Computed values

compound	symmetry	system	method	remark	result	measured
tetragonal MgCoNi2N	P4/mmm, tetragonal	-	SCAN	-	net magnetic moment μ 0.39 μB/atom	-
rhombohedral Nb2CSb	R-3m, rhombohedral	(11-20) surface, 8.2-Å-thick slab	HSE12s	-	calculated band gap 0.00 eV	-
rhombohedral ZrTiNi2Ge2	R3m, rhombohedral	-	N12	doubtful: it includes the strain energy of another functional's geometry	enthalpy of formation -0.75 eV/atom	-
ZrSnS3Se	Pmn21	sheet, 2 layers	HSE06+D3	doubtful	ionization energy 6.90 eV	-
YLuSc2In2O	Cmcm	-	DFT (r2SCAN)	-	mean nearest-neighbor distance d_NN(Lu) 2.545 angstrom	-
CuAl2-type FeGe2	-	In incorporated on the Fe sublattice, site fraction 1/8	DFT (r2SCAN)	-	unit cell dimension a 6.032 angstrom; cell length c 5.046 angstrom; avg. dopant–NN distance (10 neighbors) 2.761 angstrom; relative change in volume per atom 6.611 %	-
tetragonal NaAgGa2S4	I-4, tetragonal	neutral antisite S on the Ag sublattice, cell size N_atoms = 32	DFT (r2SCAN)	-	total magnetic moment per cell 0.999 μ_B; largest local spin magnetic moment μ_spin 0.397 μ_B	-
orthorhombic ordered ZrS0.5Se1.5	Pmn2_1, orthorhombic	2D slab, 4-layer slab	DFT-LDA	-	calculated band gap 0.20 eV	-
rhombohedral Ta5Ni8	R-3m, rhombohedral	(10-11) surface, 12.2-Å-thick slab	DFT (r2SCAN)	-	average nearest-neighbor distance 2.448 angstrom; geometric slab thickness excluding atomic radii 11.58 angstrom; shortest interatomic distance 2.267 angstrom	-
triclinic HgHI	P1, triclinic	-	HSE06+D3	doubtful	direction-averaged hole mass m_h (harmonic mean) 3.168 m_e	-
orthorhombic YScPd4Cu2	Cmmm, orthorhombic	-	DFT-LDA	-	electronic density of states near the Fermi level (within about 0.4 eV) 0.322 states/eV per atom	-
CuInSn2	P4/mmm	(110) surface, 6.8 Å film	HSEsol	-	electronic density of states near the Fermi level (within about 0.2 eV) 0.273 states/eV per atom	-
trigonal BaSi2	P-3m1, trigonal	neutral interstitial Au atom, cell size N_atoms = 27	DFT (r2SCAN)	-	electronic density of states near the Fermi level (within about 0.4 eV) 0.266 states/eV per atom	-
triclinic BaCu8P4	P-1, triclinic	(100) surface, 15.1-Å-thick slab	DFT (PBEsol)	-	specific surface energy 1.11 J m-2	-
YWO4	Cmmm	(010) surface, 10.3 Å film	hybrid DFT (HSE06)	-	calculated band gap 0.00 eV	-
ramsdellite TiO2	Pnma	-	DFT (r2SCAN)	-	calculated largest energy gap near the Fermi level 2.954 eV; calculated highest occupied to lowest unoccupied eigenvalue gap 2.954 eV	TiO2 (I41/amd): band gap = 3.4 eV
rhombohedral Cu2Ti3CrS8	R-3m, rhombohedral	Sb incorporated on the S sublattice (next to 1 Cu and 3 Ti), site fraction 1/16	DFT-LDA	not the ground state	electronic density of states near the Fermi level (within about 0.4 eV) 0.440 states/eV per atom; largest local spin magnetic moment μ_spin 2.916 μ_B	-
SnGe2SiSe8	P-4	neutral Sn interstitial, 48-atom cell	DD-r2SCANH	-	calculated largest energy gap near the Fermi level 2.358 eV; calculated highest occupied to lowest unoccupied eigenvalue gap 2.358 eV	-
TiAl3-type Pd3In	-	Pb incorporated on the Pd sublattice (site 2 of 2), site fraction 1/24	r2SCAN+SOC	doubtful: it includes the strain energy of another functional's geometry	energy of substitution 1.20 eV	-
FrRbCu2Te2	Cm	(010) surface, 6.5 Å film	hybrid DFT (HSE06)	-	specific surface energy 0.28 J m-2	-
monoclinic Ba2N2Cl	C2/c, monoclinic	-	hybrid DFT (HSE06)	-	calculated band gap 0.00 eV	-
rhombohedral MgCd5Te6	R3, rhombohedral	-	DFT (r2SCAN)	-	unit cell dimension a 8.005 angstrom; cell length c 22.72 angstrom	-
orthorhombic Ti3Al	Pmmn, orthorhombic	-	DFT (r2SCAN)	-	electronic density of states near the Fermi level (within about 0.2 eV) 0.815 states/eV per atom	-
Cs4RhO4	C2/m	(010) surface, 9.9 Å film	r2SCAN+D3(BJ)-ATM	-	specific surface energy 0.57 J m-2	-
monoclinic Co3Ag2Al	C2/m, monoclinic	(100) surface, 16.2-Å-thick slab	SOGGA	-	largest local spin magnetic moment μ_spin 1.713 μ_B	-
tetragonal TiAu4Zn3	P4/mmm, tetragonal	Ni incorporated on the Au sublattice, site fraction 1/16	DFT (PBEsol)	-	electronic density of states near the Fermi level (within about 0.4 eV) 0.501 states/eV per atom	-
RbIn4I5	-	(100)-oriented slab, around 11 Å thick, {310} surface in the parent cubic setting, substitutional Au on the outermost In sites	hybrid DFT (HSE06)	-	calculated direct band gap 2.187 eV	-
hexagonal Ba2Al	P-62m, hexagonal	-	DFT (r2SCAN)	-	enthalpy of formation -0.09 eV/atom	-
orthorhombic MgPtSi	Pnma, orthorhombic	Sb incorporated on the Si sublattice, site fraction 1/16	DFT (r2SCAN)	-	electronic density of states near the Fermi level (within about 0.4 eV) 0.282 states/eV per atom	-
rhombohedral Bi3Se4	R-3m, rhombohedral	S incorporated on the Se sublattice (6-fold site), site fraction 1/16	rVV10	-	electronic density of states near the Fermi level (within about 0.4 eV) 0.403 states/eV per atom	-
Hg2SeTe	I-42d	S substituting for Te, 1 in 8	TM	doubtful: it includes the strain energy of another functional's geometry	energy of substitution -0.02 eV	-
trigonal Zr3MoAl2N2	P3m1, trigonal	(11-20) surface, 7.9-Å-thick slab	hybrid DFT (HSE06)	-	work function 3.12 eV	-